Simulation summary

With r²SCAN, we obtain for Pd2PtSi (Fmmm) an electrons per atom (filled shells, Pd 4d) of 9.3, a band centre from the Fermi level (filled shells, Pd 4d) of -3.33 eV, an electrons per atom (filled shells, Pt 5d) of 9.0, a band centre from the Fermi level (filled shells, Pt 5d) of -3.73 eV, an electrons per atom (filled shells, Si 3p) of 2.6 and a band centre from the Fermi level (filled shells, Si 3p) of -5.11 eV. Calculations on Ta3Nb8Pt2 (P-1, triclinic) with r²SCAN yield a formation energy of -0.23 eV/atom. With r²SCAN+U+rVV10 shifted to the HSE06 gap, we obtain for FrMoCl6 (C2/c, monoclinic) a refractive index at long wavelengths of 2.18, an electronic permittivity of 4.74, a refractive index at 589 nm of 2.78, a birefringence at long wavelengths of 0.065, a birefringence at 589 nm of 0.338 and an onset of direct absorption at 1 per μm of 1.45 eV. Calculations on Pd9AgSb2 (P4/mmm, tetragonal) with r²SCAN yield a permittivity at 633 nm (ε1) of -8.5 and a permittivity at 633 nm (ε2) of 27. Calculations on MoPt2GeSi2 (Pmc21, orthorhombic) with r²SCAN yield an absorption of a small sphere in water (400 to 700 nm) of 8.7 μm²/μm³ and an absorption of a small sphere in water (700 to 1350 nm) of 4.0 μm²/μm³. Calculations on K3Bi5Cu2S10 (Pnnm, orthorhombic) with HSE06 yield a calculated band gap of 1.58 eV. Calculations on Ba2CoAuN (P4/mmm, tetragonal) with r²SCAN yield a nearest neighbours (Co–N) of 1.79 Å, a nearest neighbours (Ba–N) of 2.88 Å and a nearest neighbours (Ba–Au) of 3.39 Å. With r²SCAN, we obtain for CeAgAs2 (P4/nmm) a largest spin moment within a sphere of 0.78 μB. In the lab, CeAgAs2 (orthorhombic HfCuSi2 derivative, Pbcm) shows an ordered moment of 1 μB (powder, for Ce, neutron diffraction). With r²SCAN+rVV10, we obtain for Mn2Se3 (P-3m1, trigonal) a site moments (Mn) of 3.91 μB. With r²SCAN + spin-orbit coupling, we obtain for Hf(BH4)4 (P-43m, cubic) a r2SCAN gap with the coupling of 5.83 eV. Calculations on Sc2Fe2Ga (Immm) with r²SCAN yield a net magnetic moment of 0.00 μB/atom. With r²SCAN+U+rVV10, we obtain for PbCrSn2Cl8 (P-1) a hole mass (along b) of 2.5 m_e and a hole mass (at 5° from a) of 35 m_e.